Calculated properties

When orthorhombic GeHf3O8 (Pmmm) is calculated with r2SCAN+rVV10, the calculated band gap is 2.22 eV.
When sinoite (N2OSi2) (+3% (001) biaxial strain) is calculated with HSE06@PBE, the calculated band gap is 6.07 eV.
When cubic HfO3Sr (Pm-3m) is calculated with DFT-HSE06, the calculated band gap is 5.23 eV. In the lab, it shows a band gap of 6.1 eV (cubic perovskite).
When trigonal ordered Cd0.5Zn0.5S (P3m1) is calculated with DFT-r2SCAN, the calculated band gap is 1.85 eV.
We ran rSCAN on orthorhombic N2OTi2 (Cmc2_1) and found that its calculated band gap is 2.37 eV.
When orthorhombic ordered W0.75Mo0.25S2 (Imm2) (+0.75% (010) biaxial strain) is calculated with DFT (LDA), the calculated band gap is 0.77 eV. Experimentally, W0.75Mo0.25S2 (alloy, P63/mmc) has a band gap of 2.27 eV (1 layer, 300 K, scanning tunnelling spectroscopy).
We ran DFT-HSE06 on rhombohedral CdPbS2 (R-3m) and found that its calculated band gap is 1.43 eV.
When tetragonal Hf2N (P4_2/mnm) is calculated with WC, the calculated band gap is 0.00 eV.
When a two-dimensional (2D) nanosheet of GeSb2Se4 is calculated with PBE0@PBE, the calculated band gap is 0.93 eV.
We ran DFT-PBE on rhombohedral CNTiV (R3m) (uniaxial strain ∥ [0001]: -1%) and found that its calculated band gap is 0.00 eV.
When tetragonal F6NbZr (I4/mmm) (in the ZrVF6 lattice) is calculated with DFT-PBEsol, the calculated band gap is 0.00 eV.
When orthorhombic Al6AsP5 (C222) is calculated with HSE06@PBE, the calculated band gap is 2.16 eV.
When Li3SrGaTe4 (P-43m) is calculated with GW (G0W0@PBE), the calculated band gap is 2.05 eV.
When orthorhombic ordered In0.5Al0.5As0.25P0.25Sb0.5 (Pmm2) is calculated with DFT-PBE (remark: doubtful: the gap is so narrow that the bands may be crossed or inverted), the calculated band gap is 0.12 eV.
When GeSi9 (I-4) (-2.4% biaxial strain in the (001) plane, other dimensions held) is calculated with HSEsol, the calculated band gap is 0.87 eV.
When rhombohedral NiRu3Si4 (R3) is calculated with DFT-PBE, the calculated band gap is 0.00 eV.
We ran HSE06@PBE on orthorhombic BrSSb (Pnma) and found that its calculated band gap is 2.30 eV. In experiments on BrSSb (Pnma), the band gap is 2.22 eV.
We ran DFT (LDA) on a two-dimensional (2D) nanosheet of MoSeTe (isotropic in-plane strain of +1.2%) and found that its calculated band gap is 1.28 eV.
We ran DFT-PBEsol on rhombohedral CdCoO3 (R-3) and found that its calculated band gap is 0.00 eV.
When rhombohedral GeTe (+0.8% (11-20) biaxial strain) is calculated with DFT (LDA), the calculated band gap is 0.33 eV. In experiments on unstrained GeTe (distorted rock salt, R3m), the band gap is 0.6 eV.
We ran DFT-HSE06 on rhombohedral Hf3PtS8 (R-3m) and found that its calculated band gap is 1.29 eV.
When tetragonal Co2CuFe2Ni7 (P-4m2) is calculated with DFT-PBE, the calculated band gap is 0.00 eV.
We ran DFT-PBEsol on monoclinic Ba2LaNbO6 (C2/m) (-3.6% (001) biaxial strain, out-of-plane dimension fixed) and found that its calculated band gap is 3.11 eV.
We ran LAK on a sheet of WTe2 (-0.8% biaxial strain in its plane) and found that its calculated band gap is 1.18 eV.
We ran HSE06@PBE on tetragonal BaCl6Cs2Pb (P4/mmm) and found that its calculated band gap is 3.59 eV.
When M-NbO4Y ([100] axis strained by -2.4%, remaining dimensions unchanged) is calculated with DFT-PBEsol, the calculated band gap is 3.48 eV. As measured, unstrained NbO4Y (monoclinic fergusonite, C2/c) has a band gap of 4.55 eV (powder, UV-vis diffuse reflectance).
We ran DFT-PBE on 2H-CuAlO2 (P63/mmc) (-4.5% uniaxial strain along [0001], other dimensions held) and found that its calculated band gap is 2.47 eV.
When trigonal CoInNi (P3m1) (+2% (0001) biaxial strain) is calculated with DFT-PBE, the calculated band gap is 0.00 eV.
We ran DFT-PBEsol on InGaN2 (P3m1) (-3% uniaxial strain along [11-20], other dimensions held) and found that its calculated band gap is 0.27 eV. Measurements on In0.5Ga0.5N (alloy, wurtzite, P63mc) find a band gap of 1.75 eV (film, 295 K, optical absorption).
When rhombohedral ordered La2S1.5Te1.5 (R3m) is calculated with DFT-HSE06, the calculated band gap is 1.40 eV.
When orthorhombic MoO8Ti2V (Cmm2) is calculated with revPBE, the calculated band gap is 0.00 eV.
We ran DFT (LDA) on tetragonal CaO9Sr2Zr3 (P4/mmm) (external pressure of 4.5 GPa) and found that its calculated band gap is 3.22 eV.